We ran PBE+D3(BJ) on a two-dimensional structure of SeTeW (Pm) (1 layer) and found that its ΔEf is -0.15 eV per atom.
We ran DFT-PBE on thortveitite-type cadmium pyroarsenate (C2/m) and found that its computed bandgap energy is 1.56 eV.
When AgLaSb₂ (100) (P4/nmm) (8.8 Å film) is calculated with DFT-PBEsol (remark: doubtful), the DOS within ~0.2 eV of EF is 0.353 states/eV per atom.
When Cs2MnH3F3 (Fmm2) is calculated with PET-OMat-S+D3(BJ) (machine-learned potential), the atomic volume is 19.5 Å³ per atom.
We ran DFT (LDA) on a two-dimensional structure of SbScSeTe₂ (R3m) (3 layers) and found that its computed bandgap energy is 0.00 eV.
We ran PET-OMat-S (machine-learned potential) on Al₂CuIr (P6₃mc) and found that its Hill-averaged shear modulus GH is 47.14 GPa, its Young's modulus (Voigt–Reuss–Hill average) is 127.5 GPa, its C11 is 234.1 GPa, its C12 is 104.1 GPa, its C13 is 106.2 GPa and its C33 is 193.7 GPa.
When a neutral Si-on-Ge antisite (next to 4 O) in GeO₂S₂Si (C2) (24-atom cell) is calculated with PBE0@PBE, the computed largest spacing between adjacent energy levels near the Fermi level is 4.269 eV and the computed highest occupied to lowest unoccupied eigenvalue gap is 4.269 eV.
Experiment gives AlN (P63mc) a volume of 10.43 Å³/atom (diffraction). We ran r2SCAN+rVV10 on aluminum nitride (P6̄m2) and found that its atomic volume is 11.8 Å³ per atom.